Ge4Se9 (space group Pca21, #29); HSE06+D3; calculated electronic band gap: 2.22 eV
Co2GaGeSb (space group P3m1, #156); DFT-r2SCAN; calculated electronic band gap: 0.00 eV
La8PtUTa6O32 (space group P1, #1); r²SCANh; calculated electronic band gap: 2.32 eV
NaMgGeSe3 (space group C2/m, #12); r²SCAN+rVV10; calculated electronic band gap: 2.50 eV
V3Ga2N2 (space group P-6m2, #187); DFT-r2SCAN; calculated electronic band gap: 0.00 eV
CaN4 (space group Cmmm, #65); DFT-HSE06; calculated electronic band gap: 0.00 eV
ZnSnP2 (space group Pmc21, #26); DFT-HSE06; calculated electronic band gap: 1.40 eV; vs observed: ZnSnP2 (I-42d): band gap 1.66 eV (298 K, direct)
BeZn2Si3As6 (space group Fdd2, #43); DFT-HSE06; calculated electronic band gap: 1.68 eV
InTe (space group R-3m); DFT-HSE06; calculated electronic band gap: 0.96 eV; vs observed: InTe (I4/mcm): band gap 0.22 eV (polycrystal, optical absorption)
half-Heusler HfPdSn; r²SCAN+rVV10; calculated electronic band gap: 0.48 eV
CsKSi2 (space group C2/c); r²SCAN+rVV10; calculated electronic band gap: 1.50 eV
CsTi3Bi5 (space group P6/mmm); r²SCAN+rVV10; calculated electronic band gap: 0.00 eV
AlSi3N (space group Cc); DFT-HSE06; calculated electronic band gap: 1.20 eV
RbNbO3 (space group P4mm, #99); DFT-HSE06; calculated electronic band gap: 2.87 eV
AlGe2 (space group I41/amd, #141); DFT-r2SCAN; calculated electronic band gap: 0.00 eV; vs observed: AlGe2 (phase not stated): band gap 0 eV (a metal, no gap)
Nb2MoO8 (space group P1, #1); DFT-HSE06; calculated electronic band gap: 3.30 eV